First-principles data

Compound & Space group & Case & expt. & Theory & Remark & Magnetic moment per atom [Bohr magnetons per atom] \\
\hline
MnIn2Al6 & P-62c, no. 190 & - & - & DFT-HSE06 & - & 0.40 \\
LaTi2BiO6 & I4mm, no. 107 & - & - & WC & - & 0.07 \\
awaruite (Ni3Fe) & - & - & saturation moment per atom = 1.2 μB (Cu3Au type, ordered, approximate) & DFT-HSE06 & - & 1.52 \\
Co4CuIn5 & P4/mmm, no. 123 & - & - & DFT-PBEsol & - & 0.15 \\
TiIrCo4 & F-43m, no. 216 & -1.2% uniaxial strain along [001] & - & DFT-PBEsol & - & 0.98 \\
Mn2Ni3 & R-3m, no. 166 & -1.2% biaxial strain in the (10-10) plane & - & DFT-PBEsol & doubtful & 0.25 \\
Mn3FePd4 & P4/mmm, no. 123 & - & - & rVV10 & not the ground state & 2.05 \\
CrB-type MnB & - & +1.6% biaxial strain in the (010) plane, other dimensions held & unstrained MnB (Cmcm): saturation moment per atom = 0.77 μB (10 K, vibrating-sample magnetometry) & DFT (LDA) & doubtful: the pseudopotential, basis or grid may have caused an error & 0.92 \\
LaCoSn & P4/nmm, no. 129 & - & - & DFT (LDA) & - & 0.16 \\
gamma-MnS & P6_3mc, no. 186 & at 4.5 GPa & - & HSE12s & not the ground state & 2.50 \\
CuV3O8 & C2/m & +1% biaxial strain in the (010) plane, other dimensions held & - & DFT-r2SCAN & doubtful: the result may have an error that comes from the set-up or the analysis & 0.15 \\
Cu2MnSbS4 & Fmm2, no. 42 & spins parallel & - & DFT-PBEsol & - & 0.50 \\
KErO2 & R-3m, no. 166 & +1.6% uniaxial strain along [0001], other dimensions held & - & DFT-r2SCAN & - & 0.75 \\
Ru4CoNi3 & Imm2, no. 44 & at 20 GPa & - & BEEF-vdW & - & 0.13 \\
VSe & P6_3/mmc, no. 194 & -2.4% biaxial strain in the (10-10) plane & - & DFT-HSE06 & not the ground state & 1.50 \\
Ni5Ge & C2/m, no. 12 & - & - & vdW-DF2 & - & 0.12 \\